DFT results

- ScGaAlN3 (Imm2): SevenNet-l3i5 (machine-learned potential) lowest zone-center optical phonon frequency (negative if imaginary) 103.2 cm-1
- Cd3Mn2Te5 (R-3m), +2.25% uniaxial strain along [11-20], other dimensions held: GGA-PBEsol (remark: not the ground state) magnetization M 0.91 μ_B/atom
- ordered Sc0.75In0.25N (Pm-3m): HSEsol calculated band-gap energy 1.45 eV
- WPdSi (Cm), on the lattice of WGeSi: revTPSS density of electronic states g(E) within roughly 0.4 eV on either side of the Fermi level 0.585 states/eV per atom
- Pd (Fm-3m): GGA-PBE c44 64.56 GPa, Poisson's ratio νH in the Hill approximation 0.382, speed of sound (longitudinal, polycrystalline) 4.427 km s⁻¹, polycrystalline shear wave velocity 1.933 km s⁻¹, Debye temperature from elastic constants 261.9 K; vs measured: C44 = 71.73 GPa (single crystal, 300 K), Poisson's ratio = 0.39 (fcc, 298 K, annealed), longitudinal speed of sound = 4540 m/s (fcc, 293 K), transverse speed of sound = 1900 m/s (fcc), Debye temperature = 270 K (resistivity, Bloch-Grüneisen fit, high-temperature value (theta/3 to theta))
- cubic GaSb: RPBE+D4 (remark: without LO-TO splitting) top zone-centre optical mode 230 cm-1; vs measured: highest zone-centre phonon = 225.6 cm⁻¹ (zinc blende, Raman scattering)
- ordered Na0.25Li0.75H (Pmmm), (100) biaxial strain, ε = -0.75%: GGA-PBE reciprocal of the direction-averaged inverse hole effective mass 0.668 mₑ, elastic strain energy 0.434 meV per atom, average in-plane stress (tensile positive) -0.671 GPa
- FePt3Ni2 (Pmmm): MACE-MPA-0 (machine-learned potential) E_f -0.15 eV atom⁻¹
- ordered Hf0.5Ti0.5VO4 (Pm), (010) biaxial strain, ε = +0.8%: GGA-PBE magnetization M 0.17 μ_B/atom
- wurtzite Si0.5Ge0.5 (P63mc): PET-OMat-S (machine-learned potential) (remark: without LO-TO splitting) top zone-centre optical mode 398 cm-1; vs measured: Si0.5Ge0.5 (diamond-type random alloy, Fd-3m): highest zone-centre phonon = 490 cm⁻¹ (film, 300 K, Raman scattering)
- cubic SrRuO3, at 6 gigapascals: PW91 (remark: not the ground state) density of electronic states g(E) within roughly 0.2 eV on either side of the Fermi level 0.493 states/eV per atom, spin polarisation near the Fermi level 1.85 %, largest local magnetic moment (spin contribution) 1.124 μ_B; vs measured: SrRuO3 (perovskite, Pnma) at ambient pressure: ordered moment = 1.4 μB (for Ru, neutron diffraction)
- VWO5 (Pmn21): LDA (remark: doubtful: it includes the strain energy of another functional's geometry) E_f -2.54 eV atom⁻¹